Computed values

| formula | space group | system | theory | remark | result | observed |
|---|---|---|---|---|---|---|
| B2PN | Pmc21 | - | LDA | doubtful: it includes the strain energy of another functional's geometry | energy of mixing from BN and BP in the P63mc structure 445.2 meV/atom | - |
| MoAg | P4/nmm | - | PBE | - | formation energy 0.4 eV/atom | - |
| fluorite-type lutetium dihydride | Fm-3m | - | PBEsol | - | density 9.611 g/cm³; mean distance to the nearest neighbour 2.149 Å; lattice constant a 4.964 Å; mean distance from the Lu site to its 8 nearest neighbours 2.149 Å | density = 9.22 g/cm³ (fluorite), a = 5.033 Å (diffraction) |
| beryllium telluride (BeTe) | F-43m | -0.5% axial strain in the [111] direction | PBEsol | - | Poisson's ratio (Hill average) 0.226; longitudinal speed of sound in a polycrystal 4.765 km/s; transverse speed of sound in a polycrystal 2.835 km/s; elastic Debye temperature 333.7 K | - |
| Al2BP3 | I-4m2 | +0.5% axial strain in the [100] direction | PET-OMat-S (machine-learned potential) | - | volume 18 Å³/atom | - |
| KYS2 | R-3m | 4 GPa | r²SCAN | - | volume 24 Å³/atom | KYS2 (R-3m) at ambient pressure: volume = 25.54 Å³/atom (293 K, diffraction) |
| Na2O | Fm-3m | at 7.5 GPa | PBE | - | Poisson's ratio (Hill average) 0.287; longitudinal speed of sound in a polycrystal 6.917 km/s; transverse speed of sound in a polycrystal 3.778 km/s; elastic Debye temperature 534.1 K | - |
| B2 ZrRu | Pm-3m | -1.5% biaxial strain in the (001) plane | PBEsol | - | resistivity times mean free path, ρλ (along c) 16.35 10⁻¹⁶ Ω m²; energy relative to the unstrained cell 8.512 meV/atom; mean in-plane stress, positive in tension -5.667 GPa | - |
| Zr2As2S | P-3m1 | - | r²SCAN | - | hole mass (harmonic mean over directions) 0.463 m_e | - |
| rock salt strontium monotelluride | - | - | PET-MAD-S 1.6 (machine-learned potential) | - | volume 37 Å³/atom | - |
| SiSn | P-6m2 | -0.8% biaxial strain in the (0001) plane | r²SCAN | - | strain normal to the (0001) plane 0.255 % | - |
| rock salt strontium monosulfide | - | - | PBEsol | - | elastic constant C44 26.08 GPa; Poisson's ratio (Hill average) 0.233; longitudinal speed of sound in a polycrystal 5.166 km/s; transverse speed of sound in a polycrystal 3.049 km/s; elastic Debye temperature 336.5 K | - |
| Mg8SiGe3 | Pm-3m | - | r²SCAN | - | volume 21 Å³/atom | - |
| zinc-blende AlAs | F-43m | at 2 GPa | PBE+rVV10L | - | computed band gap 1.4 eV | AlAs (F-43m) at ambient pressure: band gap = 2.2 eV (0 K) |
| InAlSb2 | P-4m2 | under biaxial strain of -2.25% in the (001) plane | PET-OMAD-S (machine-learned potential) | - | volume 31 Å³/atom | - |
| NbMo3 | P2/m | - | r²SCAN | - | volume 16 Å³/atom | - |
| BaHgO2 | R-3m | under biaxial strain of -1% in the (0001) plane | r²SCAN | - | computed band gap 2.7 eV | - |
| Cs3LiF4 | Pm-3m | - | PBEsol | - | shear modulus (Hill average) 12.16 GPa; Young's modulus (Hill average) 31.89 GPa; highest zone-centre vibration of the computed cell 200.9 cm⁻¹; Poisson's ratio (Hill average) 0.311; longitudinal speed of sound in a polycrystal 3.262 km/s; transverse speed of sound in a polycrystal 1.708 km/s | - |
| AlB2-type lutetium diboride | - | - | PBEsol | - | bulk modulus 188 GPa | - |
| hexagonal zinc telluride | P63mc | under biaxial strain of -2.4% in the (0001) plane | AM05 | - | energy relative to the unstrained cell 11.15 meV/atom | - |
| GeSi3 | Fmm2 | - | PBEsol | - | elastic Debye temperature 445.7 K | - |
| IrAgCu2 | I-4m2 | - | PBEsol | - | volume 13 Å³/atom | - |
| Rb | Im-3m | at 1.5 GPa | PBEsol | - | volume 64 Å³/atom | Rb (Im-3m) at ambient pressure: volume = 88.23 Å³/atom (77 K, diffraction) |
| NiCu3 | Pmmm | - | RPBE | - | volume 12 Å³/atom | - |
| hcp zinc metal | P63/mmc | - | PBEsol | - | bulk modulus 88 GPa | bulk modulus = 59.8 GPa (hcp) |
| CdMgSSe | P3m1 | - | PBE | - | computed band gap 1.8 eV | - |
| lithium zirconium nitride (Li2ZrN2) | P-3m1 | under biaxial strain of -1.6% in the (0001) plane | PBEsol | - | hole mass (harmonic mean over directions) 0.506 m_e; shear modulus (Hill average) 124.2 GPa; Young's modulus (Hill average) 291.8 GPa; elastic constant C11 397.6 GPa; elastic constant C12 85.23 GPa | - |
| Ti2Cd | I4/mmm | +1.6% equibiaxial strain in (001), other strain components zero | PBEsol | - | mean distance to the nearest neighbour 2.824 Å; shortest distance from Ti to its first shell of neighbours 2.804 Å; longest distance from Ti to its first shell of neighbours 3.108 Å | - |
| alpha-ZrSi | Pnma | - | PBEsol | - | elastic Debye temperature 530.8 K | - |
| γ-titanium monoaluminide | P4/mmm | under biaxial strain of +3% in the (001) plane | PBEsol | - | lowest optical phonon at the zone centre (negative if imaginary) 275.9 cm⁻¹; resistivity from phonons at 300 K (in the basal plane) 17.44 μΩ cm; resistivity from phonons at 300 K (along c) 26.86 μΩ cm; electron-phonon coupling constant λ 0.407; electrons' mean free path at 300 K 5.037 nm | unstrained TiAl (phase not stated): resistivity = 48.5 μΩ cm (fused sample) |
| Mo2NP | P-6m2 | - | r²SCAN | - | density of states within about 0.2 eV of the Fermi level 0.566 states/eV per atom; mean Fermi velocity 4.158 10⁵ m/s; Drude plasma energy (mean over directions) 4.994 eV; Drude plasma energy (in the basal plane) 4.306 eV; Drude plasma energy (along c) 6.143 eV; resistivity times mean free path, ρλ (mean over directions) 9.650 10⁻¹⁶ Ω m² | - |
| NiB | Cmcm | -1.2% biaxial strain in the (100) plane | AM05 | - | volume 8 Å³/atom | unstrained NiB (Cmcm): volume = 8.02 Å³/atom (diffraction) |